r²SCAN run on TiVO4 in I-4m2, (100) surface, 3.8 Å film finished: calculated band gap = 0.3 eV
GGA-PBE run on ordered Mg0.5Cd0.5S(11-20) surface in P3m1, No. 156, 8.2 Å thick layer finished: calculated band gap = 2.5 eV
GGA-PBEsol run on ZrTiO4 in I-4m2, (100) surface, 5.8 Å film finished: calculated band gap = 2.6 eV [experiment: bulk ZrTiO4 (alloy, Pbcn): band gap 3.65 eV (diffuse reflectance at room temperature)]
GGA-PBE run on In2Ga4PAs5 in Pm, No. 6 finished: calculated band gap = 0.0 eV
HSE06@PBE run on Mg3ZnS4 in Cmmm finished: calculated band gap = 2.3 eV
GGA-PBEsol run on TiCrSb2 (titanium chromium antimonide) in P-3m1, No. 164 finished: calculated band gap = 0.0 eV
GGA-PBE run on PtNiSi (platinum nickel silicide) in I-4m2, No. 119 finished: calculated band gap = 0.0 eV [experiment: PtNiSi (P-62m): band gap 0 eV (metallic, no gap)]
GW (G0W0 from PBE) run on ordered Hf0.25Zr0.25Ti0.5O2 in I-4, No. 82 finished: calculated band gap = 4.9 eV